Computed values

Within r2SCAN+D3(BJ)-ATM, a sheet of TiS3 is found to have a computed band gap of 0.53 eV.
Within GGA-PBEsol, the (010) surface of Sc2GaN3 in Immm (8.9 Å film) is found to have a CBM depth below vacuum of 3.23 eV.
Within GGA-PBE, the (110) surface of rock-salt LaAs in Fm-3m (11.0 Å film) is found to have a surface energy γ of 1.11 J/m^2.
Within GGA-PBEsol, ordered Ba0.5Sr0.5Hf0.5Ti0.5O3 in Pmm2 is found to have a computed band gap of 2.47 eV.
A sheet of ordered MoS1.5Se0.5 in Cm (2 ML) was studied in HSE06@PBE (remark: doubtful), where its CBM depth below vacuum equals 4.32 eV.
Experimentally, Al2ZnO4 (Fd-3m) has a formation enthalpy of -2071 kJ/mol (298 K). gahnite (Al2ZnO4) was studied in GGA-PBEsol, where its formation energy per atom equals -2.70 eV atom⁻¹.
Within GGA-PBE, VScC2 in R-3m is found to have a length of lattice vector a of 3.069 Å, a c-axis length of 15.41 Å, a ρ of 4.752 g/cm^3, an average nearest-neighbour interatomic distance of 2.150 Å and a shortest interatomic distance of 2.108 Å.
Within GGA-PBEsol, the (11-20) surface of AgIn in P-6m2 (11.1 Å film) is found to have a density of electronic states g(E) within roughly 0.2 eV on either side of the Fermi level of 0.381 states/eV per atom.
Within LDA, a sheet of PtZrS2Se2 in Pm (thickness 1 layer) (remark: doubtful) is found to have a CBM depth below vacuum of 5.23 eV.
Hf substituting for Nb in KNbO3 in Pm (under +2.25% of biaxial strain in the (001) plane, 1 in 6) was studied in AM05 (remark: doubtful: the moment doesn't fit the electron count, so bands are partly filled on this k-mesh), where its total spin moment per cell equals 0.518 Bohr magnetons and its highest spin moment of any atom equals 0.042 Bohr magnetons.
the WHfO4(101) surface in P4/mmm (d_slab = 5.8 Å) was studied in GGA-PBE, where its average nearest-neighbour interatomic distance equals 2.104 Å, its geometric slab thickness excluding atomic radii equals 4.390 Å and its shortest interatomic distance equals 2.027 Å.
A sheet of Sn2VS6 in C2/m (thickness 1 layer) was studied in LDA, where its density of electronic states g(E) within roughly 0.2 eV on either side of the Fermi level equals 0.432 states/eV per atom, its spin polarization near the Fermi level equals 86.10 % and its highest spin moment of any atom equals 1.140 Bohr magnetons.
AlCuNi in Cm was studied in PET-OMat-S (machine-learned potential), where its shear modulus (VRH average) equals 51.74 GPa and its Young's modulus (Voigt–Reuss–Hill average) equals 138.4 GPa.
Fe5Ni2 in C2/m was studied in WC, where its net magnetic moment μ equals 1.79 μB per atom.
Within GGA-PBEsol, Mn2Mg3O5 in C2/m (remark: not the ground state) is found to have a length of lattice vector a of 10.08 Å, a unit cell dimension b of 3.035 Å and a c-axis length of 7.468 Å.
Within GGA-PBEsol, the C49 TiSi2(001) surface in Cmcm (d_slab = 3.6 Å) is found to have a density of electronic states g(E) within roughly 0.2 eV on either side of the Fermi level of 0.738 states/eV per atom.
MoNb3CN2 in I4mm was studied in PET-OMat-S (machine-learned potential) (remark: without LO-TO splitting), where its maximum zone-center phonon frequency (no LO-TO splitting) equals 646 cm^-1.
Within GGA-PBE, neutral H at an interstitial site (H_i) in face-centered cubic Pd (calculated in a cell of 27 atoms) (remark: doubtful) is found to have a density of electronic states g(E) within roughly 0.4 eV on either side of the Fermi level of 1.480 states/eV per atom.
ZnSb2 in Pa-3 was studied in optB88-vdW, where its density of electronic states g(E) within roughly 0.4 eV on either side of the Fermi level equals 0.490 states/eV per atom.
Within LDA, a sheet of B4P3N is found to have an ionization potential of 5.56 eV.
Experimentally, MgO (Fm-3m) has a shear modulus of 130.2 GPa (experimental value quoted from Sinogeikin and Bass), a Young's modulus of 320 GPa (cubic), a C11 of 286 GPa (single crystal, 298 K, adiabatic), a C12 of 99.6 GPa (rocksalt (cubic periclase), single crystal, 300 K, Brillouin light scattering), a C44 of 148 GPa (single crystal, 298 K, adiabatic) and a Poisson's ratio of 0.175 (cubic, polycrystal, 293 K). MgO in Fm-3m was studied in rSCAN, where its shear modulus (VRH average) equals 140.1 GPa, its Young's modulus (Voigt–Reuss–Hill average) equals 330.9 GPa, its second-order elastic constant C11 equals 325.2 GPa, its second-order elastic constant C12 equals 96.75 GPa, its second-order elastic constant C44 equals 160.6 GPa and its VRH Poisson's ratio equals 0.181.
Within r²SCAN, TiGeAs2O in P2_1 (remark: doubtful: it includes the strain energy of another functional's geometry) is found to have an excess enthalpy over a mechanical mixture of Cmc21 Ge2As2O and Cmc21 Ti2As2O of 105.7 meV/atom.
the AlNi(10-11) surface in P6/mmm (d_slab = 4.8 Å) was studied in GGA-PBE (remark: doubtful: it includes the strain energy of another functional's geometry), where its surface energy γ equals 2.41 J/m^2.
the PbSrTe2(11-20) surface in R-3m (d_slab = 4.7 Å) was studied in GGA-PBEsol, where its ionization potential equals 4.88 eV.